Simulation summary

Bi3 Sb1 Si2 Zn2 (P1) by DFT-PBEsol → mean atomic volume 29 Å³/atom
Fe1 Zn1 Zr2 (Cmmm) by DFT-PBEsol → mean atomic volume 17 Å³/atom
elpasolite Cs2NaLaCl6 (Fm-3m) by PBEsol+D3(BJ) → mean atomic volume 31 Å³/atom
Y4Zn3Ga (R-3m) by DFT (r2SCAN) → mean atomic volume 23 Å³/atom
Ge1 O2 (Ibam) by DFT (r2SCAN) → mean atomic volume 15 Å³/atom; vs experiment: Ge1 O2 (P42/mnm): volume 9.20 Å³/atom (diffraction)
Y4CN (Imma) by MACE-MPA-0 (machine-learned potential) → mean atomic volume 22 Å³/atom
Au2 Y2 Zn3 (C2/m) by PET-MAD-S 1.6 (machine-learned potential) → mean atomic volume 20 Å³/atom
Ga5 Ni4 Ru1 (P4/mmm) by MACE-MPA-0 (machine-learned potential) → mean atomic volume 13 Å³/atom
Hf1 Ir6 Ta1 (Fm3̄m) by TM → mean atomic volume 15 Å³/atom
Ni3 Pd8 Pt1 Tl4 (I4/mmm) by MACE-MPA-0 (machine-learned potential) → mean atomic volume 16 Å³/atom
Ba3 S1 Se1 Te1 (P2/m) by SevenNet-0 (machine-learned potential) → mean atomic volume 38 Å³/atom
GdVO3 (Pnma) by PET-OMat-S (machine-learned potential) (remark: not the ground state) → mean atomic volume 12 Å³/atom
Cu2 Se2 Si1 Te2 Zn1 (P1) by PET-OMAD-S (machine-learned potential) → mean atomic volume 23 Å³/atom
Yb3Ag2HgGe3 (Amm2) by DFT (r2SCAN) → mean atomic volume 21 Å³/atom
ZrNb2N (P4/nmm) by PET-MAD-S 1.6 (machine-learned potential) → mean atomic volume 15 Å³/atom
Ag1 Ga1 S4 Zn2 (I4̄2m) by DFT (r2SCAN) → mean atomic volume 21 Å³/atom